DFT results

compound	symmetry	case	theory	remark	result	lab value
Ba$_2$Zn$_2$O$_2$SeTe	P3m1	(11$\bar{2}$0) facet, 4.2-Å-thick slab	DFT-HSE06	-	computed smallest direct gap 3.439 eV	-
KSnH	P21/m	(010) surface, 6.9 Å film	sX-LDA	-	computed smallest direct gap 1.799 eV	-
AgAsO$_3$	R$\bar{3}$	-	DFT-PBEsol	-	computed smallest direct gap 0.348 eV	-
BaLaNO	Pca2$_1$	-	HISS	-	computed smallest direct gap 2.494 eV	-
Ba$_2$CaF$_6$	Immm	(010) facet, 5.9-Å-thick slab	DFT-PBEsol	-	computed smallest direct gap 5.739 eV	-
GaAl$_2$AsSb$_2$	I$\bar{4}$m2	(100) facet, 10.6-Å-thick slab	DFT-HSE06	-	computed smallest direct gap 1.348 eV	-
Bi$_2$SeO$_6$	Ccce	(110) facet, 5.3-Å-thick slab	DFT-HSE06	-	computed smallest direct gap 4.421 eV	-
BeCN$_2$	-	(100) surface slab, film thickness ~9 Å, plane indexed on the ordered lattice, Ge replacing the outermost C atoms	DFT-PBEsol	-	computed smallest direct gap 0.909 eV	-
CsGaBr$_4$	Pnma	(100) facet, 12.2-Å-thick slab	DFT-HSE06	-	computed smallest direct gap 4.878 eV	-
Cs$_3$K$_2$AuAs$_2$	R$\bar{3}$m	-	DFT-r2SCAN	-	computed smallest direct gap 1.659 eV	-
RbK2NbO4	I-42m	(100) surface, 8.9 Å film	DFT-r2SCAN	-	computed smallest direct gap 3.090 eV	-
Pb$_4$CdS$_5$	I4/m	-	DFT-HSE06	-	computed smallest direct gap 1.506 eV	-
Sc$_5$AlN$_6$	Cmmm	(010) facet, 13.2-Å-thick slab	DFT-PBEsol	doubtful: the gap is so narrow that the bands may be crossed or inverted	computed smallest direct gap 0.038 eV	-
CaSbO$_4$	P$\bar{1}$	(100) facet, 15.4-Å-thick slab	DFT-HSE06	-	computed smallest direct gap 4.099 eV	-
KRhTe$_2$	P$\bar{3}$m1	(10$\bar{1}$0) facet, 17.7-Å-thick slab	r2SCAN+D3(BJ)	-	computed smallest direct gap 0.492 eV	-
TiSe$_2$	Fd$\bar{3}$m	(001) facet, 10.0-Å-thick slab	HISS	-	computed smallest direct gap 0.888 eV	TiSe2 (P-3c1): band gap 0.11 eV (film, 2 layers, 10 K, ARPES)
LiH$_2$N	C2/c	nanosheet, 1L nanosheet	GW (G0W0 from r2SCAN)	doubtful	computed smallest direct gap 6.396 eV	-
AgBSe$_2$	P$\bar{1}$	nanosheet, 2 monolayers	N12-SX	-	computed smallest direct gap 2.191 eV; hole mass (harmonic mean over directions) 1.730 m_e	-
PbSbO$_2$I	P2$_1$/m	(110) facet, 11.0-Å-thick slab	HSEsol	-	computed smallest direct gap 3.233 eV	bulk PbSbO2I (alloy, I4/mmm): band gap 2.48 eV (UV/Vis diffuse reflectance)
Pb$_5$S$_2$I$_6$	C2/m	nanosheet, 2 monolayers	DFT-HSE06	-	computed smallest direct gap 2.681 eV; hole mass (harmonic mean over directions) 0.818 m_e	bulk Pb5S2I6 (C2/m): optical gap 2.0 eV (single crystal, 298 K, approximate value, reflectance)
Rb2O	-	(10-10) film, about 14 Å thick	HSE12s	-	computed smallest direct gap 0.920 eV	-
PbClBr	Pnma	(001) surface, 13.7 Å film	HISS	-	computed smallest direct gap 4.550 eV	-
Sc$_4$S$_5$Se	C2/m	(010) facet, 7.4-Å-thick slab	rev-vdW-DF2	-	computed smallest direct gap 1.460 eV	-
CaGeSeO$_6$	P312	(11$\bar{2}$0) facet, 9.8-Å-thick slab	rVV10	-	computed smallest direct gap 2.273 eV	-
Ca$_2$CdI$_6$	C2/m	nanosheet, 1L nanosheet	HISS	-	computed smallest direct gap 4.309 eV	-
Li6UO6	R-3m	(10-11) surface, 10.3 Å film	DFT-HSE06	-	computed smallest direct gap 4.147 eV	-
PbSn$_2$Se$_2$Te	P3m1	-	DFT-PBEsol	-	computed smallest direct gap 0.304 eV	-
Pb$_3$CdS$_2$Se$_2$	R$\bar{3}$m	(10$\bar{1}$0) facet, 6.0-Å-thick slab	r2SCAN+rVV10	-	computed smallest direct gap 0.943 eV	-
PbTiO3	C2/m	(010) surface, 7.6 Å film	DFT-HSE06	-	computed smallest direct gap 3.745 eV	-
WMoTe$_4$	Cmm2	nanosheet, 1L nanosheet	MS1	-	computed smallest direct gap 1.102 eV	-
MgInBr$_3$	Pnma	(001) facet, 15.1-Å-thick slab	HSE06@PBE	-	computed smallest direct gap 2.920 eV	-
CsO$_3$Cl	R3m	(11$\bar{2}$0) facet, 9.5-Å-thick slab	DFT-r2SCAN	-	computed smallest direct gap 5.890 eV	-